Calculated properties

Hg7InS6Cl5 in P-1 | r2SCANh | energy of formation: -0.6 eV per atom
dimorphite (As4S3) in Pnma | SCAN | bulk modulus: 7 GPa [observed: bulk modulus 17 GPa (dimorphite, isothermal, static compression)]
Ba3GeS5 in Pnma | HSE06+D3 | computed band gap: 3.2 eV [observed: band gap 3.0 eV (orthorhombic, single crystal)]
CrSmO3 in Pnma | BLYP (remark: in its own antiferromagnetic order; 4f moments left out) | net moment: 0.0 μB per atom
layered perovskite Sr2RuO4 in I4/mmm | rev-vdW-DF2 | isotropic shear modulus: 66.5 GPa | isotropic Young's modulus: 173 GPa | isotropic Poisson's ratio: 0.303 | elastic constant C11: 248 GPa | elastic constant C12: 143 GPa | elastic constant C13: 73.6 GPa [observed: shear modulus 66.8 GPa (a Voigt average, at room temperature, from the elastic constants, on a single crystal), C11 232 GPa (single crystal, 300 K, resonant ultrasound spectroscopy), C12 128 GPa (single crystal, 4 K, pulse-echo ultrasound), C13 71 GPa (300 K, resonant ultrasound spectroscopy)]
xenotime YPO4 in I41/amd | PET-MAD, harmonic, on a structure that the potential relaxed and DFT didn't (remark: without LO-TO splitting) | top optical phonon: 1019 cm⁻¹ [observed: highest zone-centre phonon 1058 cm⁻¹ (Raman)]
Mo2BC in Cmcm | rev-vdW-DF2 | isotropic shear modulus: 189 GPa | isotropic Young's modulus: 474 GPa | isotropic Poisson's ratio: 0.257 | elastic constant C11: 537 GPa | elastic constant C12: 210 GPa | elastic constant C13: 223 GPa [observed: Young's modulus 460 GPa (orthorhombic)]
cubic Sc2O3 in Ia-3 | optB88-vdW | computed band gap: 3.9 eV [observed: band gap 5.9 eV (single crystal)]
AgVO8I2 in Pccn | SCAN | volume: 14 Å³ per atom
demicheleite-(I) (BiSI) | r2SCANh | computed band gap: 2.7 eV [observed: band gap 1.63 eV (band-edge photoluminescence peak at room temperature)]
pyrite-type MnTe2 in Pa-3 | vdW-DF-cx | spin moment of Mn: 2.68 μB [observed: ordered moment 5 μB (pyrite, for Mn)]
BGO (Bi4Ge3O12), on the r2SCAN structure | CAM-B3LYP | computed band gap: 7.9 eV [observed: band gap 4.1 eV (eulytite, 298 K, approximate)]
L10 AlTi | vdW-DF2 | energy of formation: -0.4 eV per atom [observed: formation enthalpy -72.7 kJ/mol]
NaOsO3 in Pnma | DFT (PBEsol) (remark: in its own antiferromagnetic order) | net moment: 0.0 μB per atom
chalcopyrite FeCuS2 | revPBE | spin moment of Fe: 3.06 μB [observed: ordered moment 3.85 μB (for Fe)]
AuTeI in P2_1/c | MS2 | energy of formation: -0.1 eV per atom